{"compound": "hexagonal Ba1 Li1 P1", "space_group": "No. 189", "system": "+2.4% (0001) biaxial strain", "method": "MACE-MPA-0 (machine-learned potential)", "lowest optical phonon at the zone centre (negative if imaginary) [cm⁻¹]": 44.57}
{"compound": "AgAu5AlSn", "space_group": "R3m", "method": "PET-OMat-S (machine-learned potential)", "volume [Å³/atom]": 18.6}
{"compound": "L12 TaCo3", "space_group": "Pm-3m", "method": "CHGNet 0.3.0 (machine-learned potential)", "volume [Å³/atom]": 12.1, "experimental value": "volume = 12.36 Å³/atom (diffraction)"}
{"compound": "monoclinic Ni3 Pd1 Si4", "space_group": "No. 6", "method": "SevenNet-l3i5 (machine-learned potential)", "remark": "without LO-TO splitting", "highest zone-center phonon [cm-1]": 381}
{"compound": "hexagonal Ge1 Li8 O6", "space_group": "No. 185", "system": "under uniaxial strain of +1% in the [11̄00] direction, other dimensions fixed", "method": "HSE06@PBE", "calculated smallest direct gap [eV]": 5.375}
{"compound": "altaite (PbTe)", "system": "under uniaxial strain of -1.2% in the [001] direction", "method": "GGA-PBE", "energy relative to the unstrained cell [meV/atom]": 1.883, "uniaxial stress, positive in tension [GPa]": -1.417}
{"compound": "rhombohedral Al4 Pd1 Pt1", "space_group": "No. 166", "system": "pressure: 7.5 GPa", "method": "GGA-PBE", "density of states within about 0.2 eV of the Fermi level [states/eV per atom]": 0.388}
{"compound": "orthorhombic Au2 K1 Li1 S2", "space_group": "No. 38", "system": "-0.8% (001) biaxial strain", "method": "PBE+D3(BJ)", "calculated smallest direct gap [eV]": 2.146}
{"compound": "CdSnNSb", "space_group": "P3m1", "method": "PET-OMat-S (machine-learned potential)", "bulk modulus [GPa]": 47}
{"compound": "fluorite-type NbH₂", "space_group": "No. 225", "method": "r²SCAN", "density of states within about 0.4 eV of the Fermi level [states/eV per atom]": 0.333, "highest zone-centre vibration of the computed cell [cm⁻¹]": 1362}
{"compound": "trigonal Pb1 S1 Se1 Zn1", "space_group": "No. 156", "method": "r2SCAN+rVV10", "hole mass (harmonic mean over directions) [m_e]": 0.274}
{"compound": "tetragonal Al3 Co1 Ni2", "space_group": "No. 123", "system": "+1% (001) biaxial strain", "method": "EAM (force field)", "energy relative to the unstrained cell [meV/atom]": 1.446, "mean in-plane stress, positive in tension [GPa]": 2.016}
{"compound": "hexagonal Ge1 Ni6 Si1 Ta1", "space_group": "No. 174", "method": "GGA-PBEsol", "density of states within about 0.2 eV of the Fermi level [states/eV per atom]": 0.470}
{"compound": "orthorhombic As2 Co1 Mn1", "space_group": "No. 31", "method": "GGA-PBE", "volume [Å³/atom]": 13.8}
{"compound": "Nb1 S5 Se1 W2", "system": "two-dimensional (2D) nanosheet, εxx = +3%, other strain components zero, x ∥ shortest lattice vector", "method": "PET-OMat-S (machine-learned potential)", "energy relative to the unstrained cell [meV/atom]": 9.507, "uniaxial stress, positive in tension [N/m]": 3.212}
{"compound": "tetragonal As1 Cr1 K1", "space_group": "No. 129", "method": "GGA-PBE", "density of states within about 0.2 eV of the Fermi level [states/eV per atom]": 0.832, "largest spin moment on one atom [μB]": 1.828}
{"compound": "monoclinic S1 Se2 Sn4 Te1", "space_group": "No. 6", "method": "MS2", "hole mass (harmonic mean over directions) [m_e]": 0.754}
{"compound": "zinc-blende InSb", "space_group": "F-43m", "method": "DFT-LDA", "shear modulus (Hill average) [GPa]": 22.75, "Young's modulus (Hill average) [GPa]": 58.68, "elastic constant C11 [GPa]": 66.82, "elastic constant C12 [GPa]": 36.28, "elastic constant C44 [GPa]": 29.73, "Poisson's ratio (Hill average)": 0.289, "experimental value": "shear modulus = 22.1 GPa (isotropic average of measured elastic constants), Young's modulus = 61.9 GPa (zincblende, isotropic polycrystal average), C11 = 68.47 GPa (zincblende, 298 K), C12 = 36.7 GPa (single crystal, 298 K, adiabatic), C44 = 30.2 GPa (single crystal, 300 K), Poisson's ratio = 0.298 (isotropic average of measured elastic constants)"}
{"compound": "orthorhombic Al1 W1", "space_group": "No. 65", "method": "r2SCAN+rVV10", "density of states within about 0.2 eV of the Fermi level [states/eV per atom]": 0.426, "mean Fermi velocity [10⁵ m/s]": 7.658}
{"compound": "GaAl2As2P", "space_group": "Cm", "system": "+2.4% uniaxial strain along [100]", "method": "GGA-PBE", "volume [Å³/atom]": 23.0}
{"compound": "Zr2InC MAX phase", "space_group": "P63/mmc", "system": "-2% uniaxial strain along [0001]", "method": "PET-OMat-S (machine-learned potential)", "volume [Å³/atom]": 18.3}
{"compound": "Ba2SrTi3O9", "space_group": "P4mm", "method": "revPBE", "electron effective mass [m_e]": 0.65}
{"compound": "t-ZrO₂", "system": "under uniaxial strain of -2% in the [110] direction", "method": "GLLB-SC", "calculated smallest direct gap [eV]": 7.241, "experimental value": "ZrO2 (tetragonal, P42/nmc): smallest direct gap = 5.87 eV (film, nanostructure, 5 nm layers in Al2O3 nanolaminate, Al2O3 absorption subtracted, optical transmission and reflection)"}
{"compound": "α-B", "space_group": "No. 166", "system": "-2.4% (101̄0) biaxial strain", "method": "r²SCAN", "remark": "doubtful", "electron effective mass [m_e]": 0.70, "experimental value": "unstrained B (β-rhombohedral, R-3m): electron mass = 4.5 m_e"}